Simulation summary

crystal	space group	case	observed	theory	remark	result
TbZrNi₂Sb₂	R3m	-	-	r2SCAN meta-GGA	-	D_calc 8.43 g/cc; D(EF) 0.45 per eV per atom
Gd₂GeCl₂	P3̄m1	-	-	r2SCAN+rVV10	-	calculated direct band gap 0.33 eV
F–Si–CH2–Si–CH3 dimers at +1% strain	-	-	-	VASP (PBE, half hole)	-	Si 2p CLS (left atom) 1.24 eV; right-atom Si 2p core level shift 0.55 eV
B2 RhGa	-	-	-	r2SCAN meta-GGA	-	D_calc 10.59 g/cc; E_hull (compound itself excluded from the hull) -59 meV atom⁻¹; cohesive energy 4.87 eV atom⁻¹; D(EF) 0.30 per eV per atom
(P, S)-codoped ZnTe (10^17 and 10^17.5 cm⁻³, respectively) grown at 900 °C and an anion share of 0.6	-	-	-	VASP (PBEsol with hybrid band edges)	-	decimal logarithm of the hole number density per cubic centimetre 17.28; base-10 logarithm of the compensating charge per cubic centimeter 13.44; supersaturation (μ − μ_sat) -0.730 eV
HfV2C	P4/nmm	-	-	r2SCAN+rVV10	-	enthalpy of formation -0.50 eV atom⁻¹
SiO₂ in the CHA framework with CF₂ at 2 bridging sites	-	-	-	r2SCAN-D4	-	H₂O binding energy 47.4 kJ/mol; D_calc 1.64 g/cc
SiO2: α-quartz with 2 H added, in charge state +2, structure 8b0bdd	-	-	-	r2SCAN meta-GGA	-	relative energy (starting structure = 0) -0.88 eV
ThPb(100) slab	Fm3̄m	-	-	r2SCAN meta-GGA	-	r2SCAN-calculated energy of nondissociative adsorption of H₂ -0.17 eV
TiNI	R3̄m	-	TiNI (Pmmn): volume 20.68 Å³/atom (diffraction)	r2SCAN+D4	-	volume per atom 18.6 Å^3/atom
Li₃TaO₄	P2/c	-	Li3TaO4 (alloy, Fm-3m): band gap 4.65 eV	HSE06 hybrid DFT	-	calculated Eg 6.11 eV
LaMgSi(001) slab	Pnma	-	-	r2SCAN meta-GGA	-	surface energy per unit area 0.95 J/m2
Er₂CdS₄	Fd3̄m	H at an interstitial site (Hᵢ)	-	r2SCAN, against HSE06's band edges	4f levels left out	deepest defect transition level, from the nearer of the VBM and CBM 0.08 eV; donor level below the CBM 0.08 eV; acceptor level of interstitial hydrogen above the valence-band maximum 1.93 eV
half-Heusler LaPdBi	-	-	-	r2SCAN meta-GGA	-	volume per atom 27.7 Å^3/atom
LaIrGaSnSi	P4/nmm	-	-	r2SCAN meta-GGA	-	D_calc 8.59 g/cc; cohesive energy 5.12 eV atom⁻¹; D(EF) 0.406 per eV per atom
H in Mo with 10 ppm Ti at 50 °C	-	-	-	our DFT code (LDA)	-	trap binding energy 0.215 eV; log10 permeability (mol/m/s/Pa^0.5) -15.12
MnFeSb(001) slab	P4/nmm	-	-	RPBE	-	E_ads(H) from RPBE 0.40 eV; ΔE_ads(CO) at the RPBE level -0.68 eV; ΔE_H* − ΔE_CO* from RPBE 1.09 eV
CsCuO	Cmcm	-	-	r2SCAN+rVV10	-	D_calc 4.67 g/cc; E_hull (compound itself excluded from the hull) -48 meV atom⁻¹; cohesive energy 3.68 eV atom⁻¹
SrSiF₆	P4₂/mcm	-	-	an estimate of Eu²⁺'s light (r2SCAN+U ΔSCF and a learned potential's force constants)	-	est. emission FWHM (Eu²⁺, 300 K) 120 meV
SrPt	P6₃/mmc	-	-	GGA-PBE	-	volume per atom 28.2 Å^3/atom
hexagonal YAlO₃	-	-	YAlO3 (perovskite, Pnma): formation enthalpy -1813.4 kJ/mol (298 K)	r2SCAN meta-GGA	-	enthalpy of formation -3.53 eV atom⁻¹
CsBeBN₂	Cm	-	-	r2SCAN+rVV10	-	net magnetic moment μ 0.00 μ_B/atom
TiN/AlN (9 ML)/GaN at +0% strain with In in channel monolayer 6	-	-	-	our DFT code (LDA)	planes in order from the GaN	areal carrier density 17.7 10¹²/cm²; averaged barrier height φ_avg 1.97 eV; smallest out-of-plane buckling of a nitride atomic layer 0.55 angstrom; 2D electron gas depth 11.5 angstrom; sub-band separation 0.698 eV
Li₄SnSe₄	Pnma	-	-	HSE06 hybrid DFT	-	calculated Eg 2.59 eV